Computed values

Within PET-OMAD-S (machine-learned potential), LiCdInSe3 (space group P1) is found to have a cell volume per atom of 26.5 Å3/atom.
LuHAt2 (space group P63/mmc) was studied in PET-MAD-S 1.6+D3(BJ) (machine-learned potential), where its cell volume per atom equals 26.8 Å3/atom.
Within non-SCC DFTB (tight binding), SiO₂ (space group I4̄2d) (uniaxial [110] strain of +3%) is found to have a cell volume per atom of 14.5 Å3/atom. When unstrained SiO2 (P3221) is measured, the volume is 12.54 Å³/atom (diffraction).
Within HSE06, Cd2Be2S3Se (space group R3m) (-1.5% uniaxial strain along [1-100], other dimensions held) is found to have a theoretical direct band gap of 2.587 eV.
LaPt₂Sn₂ (space group I4/mmm) was studied in MACE-MPA-0 (machine-learned potential), where its arithmetic mean of the Voigt and Reuss shear moduli equals 14.98 GPa, its Hill Young's modulus E_H equals 42.55 GPa, its elastic stiffness c11 equals 117.4 GPa, its elastic stiffness c12 equals 56.93 GPa, its elastic stiffness c13 equals 90.20 GPa and its elastic stiffness c33 equals 106.0 GPa.
Within PBEsol, VOsPt₂ (space group P4/mmm) is found to have a DOS within ~0.2 eV of E_F of 0.891 states/eV per atom, an average v_F of 3.591 10⁵ m/s, a spin polarization near the Fermi level of 32.30 %, an arithmetic mean of the Voigt and Reuss shear moduli of 179.4 GPa, a Hill Young's modulus E_H of 452.3 GPa and an elastic stiffness c11 of 486.6 GPa.
InGeTe3 (space group P-31m) was studied in DD-r2SCANH, where its theoretical direct band gap equals 0.909 eV.
GaB2N2P (space group I-4m2) was studied in PBEsol on HSE06 bands + SOC, where its hole mobility in the ab plane at 300 K equals 228.3 cm² V⁻¹ s⁻¹, its hole mobility along the c axis at 300 K equals 131.9 cm² V⁻¹ s⁻¹, its average hole drift mobility in the plane of strain at 300 K equals 180.1 cm² V⁻¹ s⁻¹ and its hole mobility μ_h normal to the plane of strain at 300 K equals 228.3 cm² V⁻¹ s⁻¹.
Na₂MgGeSe₄ (space group I4̄) (pressure: 1 GPa) was studied in LDA (remark: doubtful: it relaxed to a cell whose proportions differ from the given one's by over 8%), where its cell volume per atom equals 24.5 Å3/atom.
Within MACE-MPA-0 (machine-learned potential), LiCaIrH₆ (space group F4̄3m) is found to have an aggregate compressional wave velocity V_P of 4.203 km s⁻¹, a polycrystalline shear wave velocity of 2.417 km s⁻¹ and a θ_D from the mean sound velocity of 374.8 K.
Sn3S2Se4 (space group P-3m1) (+4.5% biaxial strain in the (0001) plane, other dimensions held) was studied in LDA (VWN), where its theoretical direct band gap equals 0.486 eV.
K₂CdF₆ (space group Fm3̄m) (lattice parameters set to Rb₂CdF₆ values) was studied in PBEsol (remark: without LO-TO splitting), where its maximum zone-center phonon frequency (no LO-TO splitting) equals 465 1/cm.